First-principles data

With hybrid DFT (HSE06), we obtain for tetragonal TiFeGa (#107) (keeping the VFeGa lattice) an average DOS within approximately ±0.2 eV of the Fermi level of 0.494 states/eV per atom, an avg. Fermi velocity vF of 3.721 10⁵ m/s, a polycrystalline shear modulus in the Voigt-Reuss-Hill approximation of 98.88 GPa, a VRH Young's modulus of 261.7 GPa, an elastic constant C11 of 414.2 GPa and an elastic constant C12 of 148.7 GPa. With PBEsol+D3, we obtain for triclinic HgGa2S2Se2 (#1) (remark: doubtful: it includes the strain energy of another functional's geometry) a heat of formation of -0.57 eV atom⁻¹. With SevenNet-0+D3(BJ) (machine-learned potential), we obtain for C2H6O2S (Cmcm) a volume of 8.7 Å³/atom. As measured, C2H6O2S (Cmcm) has a volume of 9.22 Å³/atom (4 K, diffraction). With AM05, we obtain for cubic Y3ZrO (#221) an average DOS within approximately ±0.2 eV of the Fermi level of 1.155 states/eV per atom. With MACE-MPA-0 (machine-learned potential), we obtain for trigonal SnPd2Te3Se3 (#156) (remark: doubtful: it includes the strain energy of another functional's geometry) a heat of formation of -0.28 eV atom⁻¹. Calculations on CaGaP2O8 (C2/m) with DFT-PBEsol yield a heat of formation of -2.34 eV atom⁻¹. Calculations on monoclinic Nb2V2Pt (#8) with DFT (r2SCAN) yield a crystal density of 10.35 g/cm3 and an avg. NN distance rNN of 2.640 Å. With WC, we obtain for tetragonal Au3Ge (#140) (at 9 gigapascals) a theoretical band gap Eg of 0.00 eV. Calculations on trigonal Co2Cu (#164) with MACE-MPA-0 (machine-learned potential) yield a softest optical mode frequency at q = 0 (negative if unstable) of 106.2 cm^-1. Calculations on orthorhombic Ti3Co3RuAl (#20) (shear strain of +6.75% between the [100] and [010] directions) with BEEF-vdW yield an average DOS within approximately ±0.4 eV of the Fermi level of 0.731 states/eV per atom, a near-EF spin polarization of 29.78 % and a largest local magnetic moment (spin contribution) of 0.820 μ_B. Calculations on Ti3NbAl8 (Cm) (+1% uniaxial strain along [010]) with DFT (r2SCAN) yield a volume of 15.8 Å³/atom. Calculations on tetragonal Pb4SnS3Se2 (#139) with hybrid DFT (HSE06) yield a theoretical smallest direct gap of 0.504 eV and a median optical excitation energy of 3.058 eV. Calculations on rhombohedral ZrV3O6 (#148) with PBEsol+DMFT yield a highest long-lived on-site d-electron moment in the paramagnetic (PM) phase of 0.000 μ_B and a largest instantaneous d-shell magnetic moment of 1.621 μ_B. Calculations on orthorhombic MnSnPb (#46) with v2-sregTM yield a net magnetic moment μ of 0.87 μ_B/atom. Calculations on CsIn3 (I-4m2) (-1.5% uniaxial strain along [001]) with r2SCAN-L (remark: doubtful: the gap is so narrow that the bands may be crossed or inverted) yield a theoretical smallest direct gap of 0.267 eV. With DFT-PBEsol, we obtain for tetragonal RhCo3Ni2Pt6 (#139) a heat of formation of -0.06 eV atom⁻¹. Calculations on rhombohedral TaWCo3Cu (#160) with DFT (r2SCAN) yield an average DOS within approximately ±0.2 eV of the Fermi level of 0.917 states/eV per atom, a near-EF spin polarization of -10.15 % and a largest local magnetic moment (spin contribution) of 1.884 μ_B. Calculations on Li4IrO4 (I4/m) with hybrid DFT (HSE06) (remark: not the ground state) yield a net magnetic moment μ of 0.33 μ_B/atom. Calculations on tetragonal TiSnSe (#129) with DFT-PBEsol yield a volume of 19.7 Å³/atom. With SevenNet-0 (machine-learned potential), we obtain for In3Se3S (R-3m) a polycrystalline shear modulus in the Voigt-Reuss-Hill approximation of 8.73 GPa, a VRH Young's modulus of 24.72 GPa, an elastic constant C11 of 64.68 GPa, an elastic constant C12 of 40.31 GPa, an elastic constant C13 of 38.79 GPa and an elastic constant C33 of 74.17 GPa. With DFT (r2SCAN), we obtain for rhombohedral Ga4Al3P6As (#160) a crystal density of 3.561 g/cm3, an avg. NN distance rNN of 2.368 Å, a lattice parameter a of 3.881 Å, a lattice constant c of 66.55 Å and a ⟨d⟩ from the Ga site to its 4 NNs of 2.374 Å. Calculations on tetragonal BaCdSb2 (#129) with optB88-vdW yield a volume of 33.6 Å³/atom. With MACE-MPA-0 (machine-learned potential), we obtain for ZrNiGe (P4/nmm) a softest optical mode frequency at q = 0 (negative if unstable) of 112.0 cm^-1. Calculations on ZnNi5 (P-62m) (on the lattice of MgNi5) with PBEsol+DMFT yield a highest long-lived on-site d-electron moment in the paramagnetic (PM) phase of 0.285 μ_B, a largest instantaneous d-shell magnetic moment of 1.017 μ_B and a quasiparticle mass enhancement 1/Z of 2.258. With B1WC, we obtain for trigonal Ba3Mg2Cu2As4 (#164) (uniaxial strain ∥ [11-20]: +1%) (remark: doubtful: the step to a band edge, which was taken from another method's bands, may not hold here) a theoretical band gap Eg of 1.03 eV. Calculations on LaPd2Al2 (P4/nmm) (+1% biaxial strain in the (001) plane) with PET-OMAD-S (machine-learned potential) yield a softest optical mode frequency at q = 0 (negative if unstable) of 53.40 cm^-1. With hybrid DFT (HSE06), we obtain for tetragonal EuAuTeF (#129) a net magnetic moment μ of 1.75 μ_B/atom. With SOGGA, we obtain for orthorhombic Rh4AgCu (#38) (remark: doubtful: it includes the strain energy of another functional's geometry) a heat of formation of 0.25 eV atom⁻¹. With hybrid DFT (HSE06), we obtain for orthorhombic Ti2W10Al3Cu (#42) ((001) in-plane biaxial strain of +1.5%) an average DOS within approximately ±0.4 eV of the Fermi level of 0.581 states/eV per atom, an elastic strain energy of 10.56 meV per atom and an average in-plane stress (σxx + σyy)/2 (tensile > 0) of 7.219 GPa. Calculations on rhombohedral Mg2LaTaO6 (#148) with DFT-PBEsol yield a bulk elastic modulus of 157 GPa. With DFT-PBEsol, we obtain for L12 TiCo3 (#221) ((110) in-plane biaxial strain of -3%) a crystal density of 8.723 g/cm3, an avg. NN distance rNN of 2.439 Å, a d_min(Ti–first shell) of 2.439 Å, a maximum distance from Ti to its first-shell neighbors of 2.542 Å and a relative change in the (110) interplanar spacing of 1.121 %. Calculations on hexagonal CePt2Zn3 (#191) ((0001) in-plane biaxial strain of -2%) with DFT (r2SCAN) yield a net magnetic moment μ of 0.14 μ_B/atom.